Computed values

La2SeBr2 [R-3m, no. 166] by r2SCAN+rVV10 => density ρ 5.41 g/cm^3, E_compound − E_competing phases -6 meV atom⁻¹, atomization energy per atom 4.99 eV per atom, density of states at the Fermi level 0.41 per eV per atom
K3NaMo2O8 [C2/c] by r2SCAN meta-GGA => density ρ 3.22 g/cm^3, E_compound − E_competing phases 1 meV atom⁻¹, atomization energy per atom 4.96 eV per atom
LiSc2CCl2 [P-3m1, no. 164] by r2SCAN meta-GGA => formation energy -1.61 eV per atom
Cu on Pd(100) at −2% strain, at 485 K and 10 ML/s by DFT (PBE) => step-descent barrier 0.487 eV
Ca3Pd13Sb2 [P4/mmm, no. 123] by r2SCAN meta-GGA => density ρ 9.07 g/cm^3, E_compound − E_competing phases 29 meV atom⁻¹, atomization energy per atom 4.13 eV per atom, density of states at the Fermi level 0.25 per eV per atom
Pb in a dilute Ag–Pb alloy at 295 °C and −1.2 GPa by PBEsol barriers and modes in the five-frequency model (remark: positive pressure is hydrostatic tension) => decimal logarithm of the solute diffusion coefficient in square centimetres per second -16.46
defect chalcopyrite cadmium aluminum selenide [I-4, no. 82] by r2SCAN meta-GGA => density ρ 4.39 g/cm^3, E_compound − E_competing phases -24 meV atom⁻¹, atomization energy per atom 3.60 eV per atom [experiment: density 4.54 g/cm³ (tetragonal, chalcopyrite type, calculated from X-ray cell)]
MgCu (110) [Pm-3m, no. 221] by PET-MAD => ETS for NH3 dissociation (relaxed and evaluated with an ML potential) 0.55 eV, ΔE_ads of undissociated NH3 (relaxed and computed with an ML potential) -0.74 eV, MLIP energy of adjacent coadsorbed NH3 fragments (MLIP-relaxed structures) -1.19 eV
Li7Al3O8 [P-1, no. 2] by r2SCAN meta-GGA => formation energy -2.62 eV per atom
KCu3Te2 [C2/m] by r2SCAN meta-GGA => volume per atom 23.4 A^3/atom [experiment: volume 23.66 Å³/atom (diffraction)]
KYTe2 [R-3m, no. 166] by r2SCAN+rVV10 => formation energy -1.67 eV per atom
GaAs with 10^19.15 zinc dopant atoms per cubic centimetre, synthesized at 850 °C with the anion share set to 0.55 by VASP (PBEsol with hybrid band edges) => log10 hole carrier concentration (cm-3) 19.15, acceptor level above the valence band maximum 0.0223 eV, dopant supersaturation -0.417 eV
Zn(NH2)2 [I-42d, no. 122] by HSE06 hybrid DFT => calculated E_gap 3.85 eV
LiNb2CS2 (0001) [P-3m1, no. 164], another cut by r2SCAN meta-GGA => surface formation energy 1.08 J/m^2
AgAuI2 [Ibam, no. 72] by HSE06 hybrid DFT => calculated E_gap 2.46 eV
Pt3Sn/Ru(0001), 170 °C, 10000 Pa by RPBE => energy of the most favorable exchange with the second layer 1.20 eV, O + H activation energy Ea 0.48 eV, OH + H reaction barrier 0.41 eV